{"compound": "ordered AlAs0.5Sb0.5", "space_group": "R3m, no. 160", "system": "-4.5% strain applied along the [0001] axis", "method": "DFT (PBE)", "lowest optical phonon frequency at Γ (imaginary shown as negative) [cm^-1]": 55.55}
{"compound": "sulfur (S)", "space_group": "P3121, no. 152", "method": "PBE+D3(BJ)", "ρ_calc [g/cm^3]": 2.238, "average nearest-neighbour interatomic distance [Å]": 2.084, "length of lattice vector a [Å]": 4.315, "unit cell dimension c [Å]": 4.425, "mean distance d_avg of the 2 nearest atoms from the S site [Å]": 2.084, "measured": "S (phase not stated): density 2 g/cm³ (293 K, lower of two allotrope values)"}
{"compound": "Sr2ZrRuO6", "space_group": "I4/m, no. 87", "method": "DFT-LDA", "density of electronic states g(E) within roughly 0.2 eV on either side of the Fermi level [states/eV per atom]": 0.313, "spin polarisation near the Fermi level [%]": -72.95, "largest local magnetic moment (spin contribution) [μ_B]": 1.327}
{"compound": "LiInSeTe", "space_group": "P3m1, no. 156", "method": "DFT (PBE)", "bulk elastic modulus [GPa]": 34}
{"compound": "Dy2Mn17C3", "space_group": "R-3m, no. 166", "method": "DFT (PBE)", "volume per atom [Å3/atom]": 12}
{"compound": "LiRuIn2", "space_group": "Fm-3m", "system": "+1.5% biaxial strain in the (110) plane", "method": "DFT-LDA", "volume per atom [Å3/atom]": 16, "measured": "unstrained LiRuIn2 (Fm-3m): volume 16.69 Å³/atom (diffraction)"}
{"compound": "K2TaNbO6", "space_group": "P4mm", "method": "DFT (PBEsol)", "electron band mass [m₀]": 0.41}
{"compound": "CSi7", "space_group": "R3m, no. 160", "method": "DFT (r2SCAN)", "volume per atom [Å3/atom]": 18}
{"compound": "ZrRh3", "space_group": "Pm-3m, no. 221", "system": "lattice parameters set to VRh3 values", "method": "SevenNet-0 (machine-learned potential)", "lowest optical phonon frequency at Γ (imaginary shown as negative) [cm^-1]": 135.4}
{"compound": "InGaAlP3", "space_group": "Cm, no. 8", "system": "-3% strain applied along the [010] axis", "method": "DFT (PBE)", "remark": "doubtful", "electron band mass [m₀]": 0.12}
{"compound": "PbTiS3", "space_group": "R3m, no. 160", "system": "under uniaxial strain of +3% in the [11-20] direction, other dimensions fixed", "method": "rev-vdW-DF2", "strain energy Es [meV atom⁻¹]": 5.110, "uniaxial tensile stress (negative in compression) [GPa]": 2.570}
{"compound": "Hf2TaTiO8", "space_group": "Pmm2, no. 25", "method": "DFT-LDA", "heat of formation [eV per atom]": -3.6}
{"compound": "Cd2HgTe3", "space_group": "I-4m2, no. 119", "system": "-2.4% biaxial strain parallel to (001), zero out-of-plane strain", "method": "DFT (PBEsol)", "computed bandgap [eV]": 0.2}
{"compound": "ordered GeS0.25Se0.5Te0.25", "space_group": "Pm, no. 6", "system": "+3% strain applied along the [010] axis", "method": "rev-vdW-DF2", "electron band mass [m₀]": 0.21}
{"compound": "CoZnTe2", "space_group": "R3m, no. 160", "method": "DFT (PBE)", "magnetic moment [μ_B/atom]": 0.5}
{"compound": "AuAl3", "space_group": "Fm-3m, no. 225", "system": "lattice parameters set to AuGa3 values", "method": "DFT (PBEsol)", "remark": "doubtful", "density of electronic states g(E) within roughly 0.2 eV on either side of the Fermi level [states/eV per atom]": 0.344}